{"compound": "WCo2Cu", "space_group": "P3m1", "method": "MACE-MPA-0 (machine-learned potential)", "elastic constant C44 [GPa]": 56.17, "Poisson's ratio (Hill average)": 0.347, "longitudinal speed of sound in a polycrystal [km/s]": 4.721, "transverse speed of sound in a polycrystal [km/s]": 2.285, "elastic Debye temperature [K]": 327.7}
{"compound": "ThBi2", "space_group": "P4/nmm", "method": "PET-OMat-S (machine-learned potential)", "elastic constant C44 [GPa]": 17.87, "Poisson's ratio (Hill average)": 0.328, "longitudinal speed of sound in a polycrystal [km/s]": 2.925, "transverse speed of sound in a polycrystal [km/s]": 1.481, "elastic Debye temperature [K]": 154.8}
{"compound": "Al4HfZrC5", "space_group": "R3m", "method": "PET-OMat-S (machine-learned potential)", "elastic constant C44 [GPa]": 128.4, "Poisson's ratio (Hill average)": 0.215, "longitudinal speed of sound in a polycrystal [km/s]": 8.055, "transverse speed of sound in a polycrystal [km/s]": 4.855, "elastic Debye temperature [K]": 697.7}
{"compound": "NiRhCo2", "space_group": "R-3m", "method": "MACE-MPA-0 (machine-learned potential)", "elastic constant C44 [GPa]": 93.03, "Poisson's ratio (Hill average)": 0.277, "longitudinal speed of sound in a polycrystal [km/s]": 6.015, "transverse speed of sound in a polycrystal [km/s]": 3.339, "elastic Debye temperature [K]": 482.1}
{"compound": "Cd2BiTaO6", "space_group": "R-3", "method": "MACE-MPA-0 (machine-learned potential)", "elastic constant C44 [GPa]": 52.81}
{"compound": "Sc3InGaN5", "space_group": "R3m", "method": "SevenNet-0 (machine-learned potential)", "elastic constant C44 [GPa]": 66.16, "Poisson's ratio (Hill average)": 0.338, "longitudinal speed of sound in a polycrystal [km/s]": 6.997, "transverse speed of sound in a polycrystal [km/s]": 3.460, "elastic Debye temperature [K]": 514.3}
{"compound": "CsCl-type LaHg", "space_group": "Pm-3m", "method": "r²SCAN", "elastic constant C44 [GPa]": 24.42, "Poisson's ratio (Hill average)": 0.372, "longitudinal speed of sound in a polycrystal [km/s]": 2.821, "transverse speed of sound in a polycrystal [km/s]": 1.274, "elastic Debye temperature [K]": 138.2}
{"compound": "Hg2STe", "space_group": "P-4m2", "method": "LDA", "remark": "doubtful", "elastic constant C44 [GPa]": 10.62, "Poisson's ratio (Hill average)": 0.406, "longitudinal speed of sound in a polycrystal [km/s]": 2.940, "transverse speed of sound in a polycrystal [km/s]": 1.172, "elastic Debye temperature [K]": 128.5}
{"compound": "Mg2SnPBr3", "space_group": "P4/mmm", "method": "SevenNet-l3i5 (machine-learned potential)", "elastic constant C44 [GPa]": 18.05}
{"compound": "Cd4Hg2SSe5", "space_group": "P3m1", "method": "PBE+D3", "remark": "doubtful", "elastic constant C44 [GPa]": 9.37, "Poisson's ratio (Hill average)": 0.396, "longitudinal speed of sound in a polycrystal [km/s]": 3.196, "transverse speed of sound in a polycrystal [km/s]": 1.328, "elastic Debye temperature [K]": 146.2}
{"compound": "HfZrGeSiS8", "space_group": "I-4", "method": "MACE-MPA-0 (machine-learned potential)", "elastic constant C44 [GPa]": 24.10, "Poisson's ratio (Hill average)": 0.342, "longitudinal speed of sound in a polycrystal [km/s]": 5.437, "transverse speed of sound in a polycrystal [km/s]": 2.667, "elastic Debye temperature [K]": 334.1}
{"compound": "SiGe", "space_group": "P63/mmc", "system": "on the lattice of SiSn", "method": "SevenNet-l3i5 (machine-learned potential)", "elastic constant C44 [GPa]": 6.71, "Poisson's ratio (Hill average)": 0.274, "longitudinal speed of sound in a polycrystal [km/s]": 2.649, "transverse speed of sound in a polycrystal [km/s]": 1.479, "elastic Debye temperature [K]": 172.2}
{"compound": "KLaCo2O6", "space_group": "P4/mmm", "method": "MACE-MPA-0 (machine-learned potential)", "elastic constant C44 [GPa]": 82.68, "Poisson's ratio (Hill average)": 0.332, "longitudinal speed of sound in a polycrystal [km/s]": 5.968, "transverse speed of sound in a polycrystal [km/s]": 2.991, "elastic Debye temperature [K]": 441.9}
{"compound": "PdNi2", "space_group": "P63/mmc", "method": "MEAM (force field)", "elastic constant C44 [GPa]": 34.96}
{"compound": "CoAg2Al", "space_group": "R-3m", "method": "PET-OMat-S (machine-learned potential)", "elastic constant C44 [GPa]": 28.05, "Poisson's ratio (Hill average)": 0.373, "longitudinal speed of sound in a polycrystal [km/s]": 4.377, "transverse speed of sound in a polycrystal [km/s]": 1.969, "elastic Debye temperature [K]": 264.5}
{"compound": "Hg2CdTe3", "space_group": "P3m1", "system": "on the lattice of Hg2ZnTe3", "method": "MACE-MPA-0 (machine-learned potential)", "elastic constant C44 [GPa]": 9.99, "Poisson's ratio (Hill average)": 0.384, "longitudinal speed of sound in a polycrystal [km/s]": 2.962, "transverse speed of sound in a polycrystal [km/s]": 1.284, "elastic Debye temperature [K]": 132.6}
{"compound": "LiCrTe2", "space_group": "P-3m1", "method": "PET-OMat-S (machine-learned potential)", "elastic constant C44 [GPa]": 40.28, "Poisson's ratio (Hill average)": 0.180, "longitudinal speed of sound in a polycrystal [km/s]": 3.982, "transverse speed of sound in a polycrystal [km/s]": 2.487, "elastic Debye temperature [K]": 285.5}
{"compound": "MgCu2SnTe4", "space_group": "I-4", "method": "PET-MAD-S 1.6 (machine-learned potential)", "elastic constant C44 [GPa]": 25.40, "Poisson's ratio (Hill average)": 0.335, "longitudinal speed of sound in a polycrystal [km/s]": 3.545, "transverse speed of sound in a polycrystal [km/s]": 1.766, "elastic Debye temperature [K]": 189.8}
{"compound": "SnSi6C7", "space_group": "I-4m2", "method": "PET-OMat-S (machine-learned potential)", "elastic constant C44 [GPa]": 192.8, "Poisson's ratio (Hill average)": 0.174, "Vickers hardness (empirical estimate) [GPa]": 24.07, "longitudinal speed of sound in a polycrystal [km/s]": 10.14, "transverse speed of sound in a polycrystal [km/s]": 6.370, "elastic Debye temperature [K]": 933.0}
{"compound": "InGaP2", "space_group": "R3m", "system": "in the unit cell of InGaAs2", "method": "LDA", "elastic constant C44 [GPa]": 33.86, "Poisson's ratio (Hill average)": 0.171, "longitudinal speed of sound in a polycrystal [km/s]": 4.776, "transverse speed of sound in a polycrystal [km/s]": 3.010, "elastic Debye temperature [K]": 336.6}
{"compound": "CsCl-type CaHg", "method": "PBE", "elastic constant C44 [GPa]": 25.84, "Poisson's ratio (Hill average)": 0.267, "longitudinal speed of sound in a polycrystal [km/s]": 2.934, "transverse speed of sound in a polycrystal [km/s]": 1.655, "elastic Debye temperature [K]": 181.7}
{"compound": "NaTl-type LiCd", "space_group": "Fd-3m", "method": "AM05", "elastic constant C44 [GPa]": 39.36, "Poisson's ratio (Hill average)": 0.306}
{"compound": "InN (indium nitride)", "method": "LDA", "remark": "doubtful", "elastic constant C44 [GPa]": 48.90, "Poisson's ratio (Hill average)": 0.329, "Vickers hardness (empirical estimate) [GPa]": 8.434, "longitudinal speed of sound in a polycrystal [km/s]": 5.590, "transverse speed of sound in a polycrystal [km/s]": 2.824, "elastic Debye temperature [K]": 379.9, "measured": "nanoindentation hardness 8.8 GPa (295 K, nanoindentation on the basal faces), Debye temperature 660 K (calorimetric, fit over narrow temperature range, heat capacity Debye fit); InN (P63mc): C44 55 GPa (film, grazing-incidence inelastic x-ray scattering)"}
{"compound": "Ni3AuSn2", "space_group": "P-3m1", "method": "MACE-MPA-0 (machine-learned potential)", "elastic constant C44 [GPa]": 25.02, "Poisson's ratio (Hill average)": 0.393, "longitudinal speed of sound in a polycrystal [km/s]": 4.003, "transverse speed of sound in a polycrystal [km/s]": 1.678, "elastic Debye temperature [K]": 228.3}